DFT results

Task: estimate the PBEsol+D3 result for trigonal Al2 P1 Sb1 in P3m1.
Answer: lowest zone-center optical phonon frequency (negative if imaginary) 60.15 cm⁻¹

Q: What does GGA-PBEsol give for B11 TiCu (P = 4 GPa)?
A: The average DOS within approximately ±0.2 eV of the Fermi level is 0.583 states/eV per atom, the average band velocity magnitude at EF is 3.929 10⁵ m/s and the melting temperature is 1236 K.
In the lab, TiCu (P4/nmm) at ambient pressure shows a melting point of 982 °C.

Task: estimate the GGA-PBEsol result for a sheet of InGaSSe (+3% biaxial strain in its plane) (remark: doubtful).
Answer: electron affinity 4.75 eV

Task: estimate the GGA-PBEsol result for CaMgS2 in P4/mmm.
Answer: lowest zone-center optical phonon frequency (negative if imaginary) 113.7 cm⁻¹

Q: What does PW91 give for cubic TaAg3 intermetallic in Pm-3m?
A: The average DOS within approximately ±0.2 eV of the Fermi level is 1.875 states/eV per atom, the average band velocity magnitude at EF is 2.135 10⁵ m/s, the elastic tensor component C11 is 134.0 GPa, the elastic tensor component C12 is 136.2 GPa and the elastic tensor component C44 is 53.87 GPa.

Q: What does GGA-PBEsol give for cubic CdAl intermetallic in Fd-3m?
A: The lowest zone-center optical phonon frequency (negative if imaginary) is 96.48 cm⁻¹.

Q: What does r²SCAN give for SrZrO3 in Cmcm (remark: doubtful: it includes the strain energy of another functional's geometry)?
A: The energy relative to the Pnma phase is 6.48 meV atom⁻¹.

Task: estimate the r²SCAN result for orthorhombic Fe2PtCo intermetallic in Pmmm (remark: doubtful: it includes the strain energy of another functional's geometry).
Answer: heat of formation -0.15 eV per atom

Q: What does WC give for trigonal Al5 As3 Ga1 P3 in P3m1?
A: The calculated direct band gap is 1.466 eV.

Task: estimate the LDA result for trigonal Re1 S6 Se2 W3 in P3m1 (remark: doubtful: it includes the strain energy of another functional's geometry).
Answer: heat of formation -0.76 eV per atom

Task: estimate the GGA-PBE result for tetragonal aluminum indium nitride (AlInN2) in P4/nmm.
Answer: atomic volume 11.0 Å³ per atom

Q: What does GGA-PBE give for cubic ytterbium monoselenide (YbSe) in Fm-3m (in the unit cell of YbS)?
A: The CBM effective mass is 0.29 mₑ.

Task: estimate the LDA result for monoclinic sodium lanthanum zirconium oxide (NaLaZr2O6) in Cm.
Answer: hole conductivity effective mass (directional harmonic mean) 1.426 mₑ and energy relative to the Amm2 phase -0.07 meV atom⁻¹

Q: What does r²SCAN give for orthorhombic tantalum niobium phosphide (TaNb3P4) in Imm2?
A: The atomic volume is 15.9 Å³ per atom.

Q: What does GGA-PBE give for In3Sb2As in I-4m2?
A: The atomic volume is 34.1 Å³ per atom.

Task: estimate the GFN1-xTB (tight binding) result for trigonal C8 Si7 Sn1 in P3m1 (ε_biax = -2.4% in the (0001) plane).
Answer: calculated band-gap energy 1.76 eV

Q: What does B3LYP give for wurtzite gallium nitride in P63mc (in the unit cell of AlN)?
A: The calculated direct band gap is 4.144 eV.
In the lab, unstrained GaN (P63mc) shows a band gap of 3.5 eV (bulk).

Task: estimate the LDA result for orthorhombic B5 Ga1 N4 P2 in Amm2 (P = 2 GPa).
Answer: calculated band-gap energy 0.00 eV

Q: What does GGA-PBEsol give for tetragonal IrCuAl2 intermetallic in P4/mmm (remark: without LO-TO splitting)?
A: The highest optical phonon frequency at Γ is 344 cm⁻¹.

Task: estimate the PET-OMat-S (machine-learned potential) result for trigonal C1 N1 Nb1 V1 in P3m1 (ε_biax = +3% in the (0001) plane).
Answer: elastic strain energy 29.44 meV atom⁻¹ and direction-averaged in-plane stress σip (positive for tension) 14.99 GPa

Q: What does GGA-PBEsol give for Ge5Si9 in Imm2 (+3.38% shear strain between [100] and [001])?
A: The mean nearest-neighbor separation is 2.367 Å, the minimum distance from Ge to its nearest neighbors is 2.380 Å and the maximum distance from Ge to its first-shell neighbors is 2.449 Å.

Q: What does PET-OMat-S (machine-learned potential) give for hexagonal cadmium zinc sulfide (CdZn2S3) in P63mc?
A: The elastic tensor component C44 is 22.66 GPa.

Task: estimate the r²SCAN result for tetragonal tin titanium oxide (SnTi3O8) in P-4.
Answer: CBM effective mass 1.83 mₑ

Task: estimate the PET-OMat-S (machine-learned potential) result for trigonal C2 Nb1 Si1 in P3m1 (ε_biax = -2.4% in the (0001) plane).
Answer: elastic strain energy 15.92 meV atom⁻¹ and direction-averaged in-plane stress σip (positive for tension) -8.691 GPa

Task: estimate the LDA result for cubic SrCa intermetallic in Pm-3m.
Answer: calculated band-gap energy 0.00 eV

Q: What does LDA give for Cs2PdC2 in P-3m1?
A: The Voigt–Reuss–Hill shear modulus is 14.23 GPa, the modulus of elasticity (Hill average) is 37.99 GPa, the elastic tensor component C11 is 38.71 GPa, the elastic tensor component C12 is 22.66 GPa and the elastic tensor component C13 is 12.45 GPa.

Task: estimate the GGA-PBE result for FeB-type titanium monosilicide in Pnma (+1% [100] uniaxial strain).
Answer: calculated band-gap energy 0.00 eV
Experimentally, unstrained TiSi (Pnma) has a band gap of 0 eV (metallic, no gap).

Task: estimate the PBEsol+D3(BJ) result for beta-indium monoselenide in P63/mmc (remark: without LO-TO splitting).
Answer: highest optical phonon frequency at Γ 237 cm⁻¹
In the lab, it shows a highest zone-centre phonon of 226.7 cm⁻¹ (single crystal, Raman).

Q: What does LDA give for SbBN2 in P-6m2?
A: The average DOS within approximately ±0.2 eV of the Fermi level is 0.438 states/eV per atom and the average band velocity magnitude at EF is 4.507 10⁵ m/s.

Q: What does GGA-PBE give for orthorhombic As1 Cu1 F4 in Cmmm (remark: doubtful)?
A: The average DOS within approximately ±0.2 eV of the Fermi level is 0.346 states/eV per atom.

Q: What does r²SCAN give for Ge3Si5 in Cmm2 (-1.6% uniaxial strain along [010]) (remark: without LO-TO splitting)?
A: The highest optical phonon frequency at Γ is 492 cm⁻¹.

Q: What does GGA-PBEsol give for an ultrathin sheet of S1 Se1 W1 (biaxial strain ε∥ = -1.2%)?
A: The mean nearest-neighbor separation is 2.436 Å, the z_max − z_min of the atomic positions is 3.273 Å, the minimum distance from Se to its nearest neighbors is 2.514 Å and the maximum distance from Se to its first-shell neighbors is 2.514 Å.